Computed values

the (0 0 1) RhCo surface in C2/m, monoclinic (t$_{film}$ = 3.9 Å) was studied in DFT-PBEsol, where its net spin moment equals 1.3 Bohr magnetons per atom.

the (0 0 1) Ni surface (t$_{film}$ = 6.9 Å) was studied in WC, where its net spin moment equals 0.7 Bohr magnetons per atom.

Within DFT-PBE, a film, in (001) orientation, of CoPtNi (~13 Å thick ({0001} of the parent hexagonal lattice), outermost Pt replaced by Au) is found to have a net spin moment of 0.9 Bohr magnetons per atom.

A 2D sheet of SnNbVS$_{6}$ in Cm, monoclinic (2 layers thick) was studied in rev-vdW-DF2, where its net spin moment equals 0.1 Bohr magnetons per atom.

the (1 1 0) FeNi$_{3}$B$_{2}$ surface in Fmm2, orthorhombic (t$_{film}$ = 5.4 Å) was studied in DFT (LDA) (remark: not the ground state), where its net spin moment equals 0.5 Bohr magnetons per atom.

the (0 0 1) CoS$_{2}$ surface in Pa$\bar{3}$, cubic (t$_{film}$ = 10.8 Å) was studied in DFT (r2SCAN), where its net spin moment equals 0.3 Bohr magnetons per atom.

the (1 1 0) Fe$_{3}$Sn surface in Fm$\bar{3}$m, cubic (t$_{film}$ = 6.3 Å) was studied in DFT-PBEsol, where its net spin moment equals 1.8 Bohr magnetons per atom.

Within DFT (r2SCAN), the (1 1 0) MnAu$_{4}$ surface in I4/m, tetragonal (t$_{film}$ = 4.6 Å) is found to have a net spin moment of 0.9 Bohr magnetons per atom.

Within DFT (r2SCAN), the (11$\bar{2}$0) Tl$_{2}$VCS surface in P$\bar{6}$m2, hexagonal (t$_{film}$ = 5.2 Å) is found to have a net spin moment of 0.2 Bohr magnetons per atom.

PtNi2 in Immm was studied in DFT (r2SCAN), where its net spin moment equals 0.7 Bohr magnetons per atom.

Within DFT (LDA), FeCoPtNi in P4mm, tetragonal (remark: doubtful) is found to have a net spin moment of 1.3 Bohr magnetons per atom. When FeCoPtNi (alloy, Fm-3m) is measured, the saturation moment per atom is 1.452 μB (50 K, isothermal magnetization).

Mn$_{8}$Ru$_{4}$Si$_{3}$Ge in P$\bar{4}$3m, cubic was studied in DFT-PBEsol (remark: doubtful), where its net spin moment equals 0.5 Bohr magnetons per atom.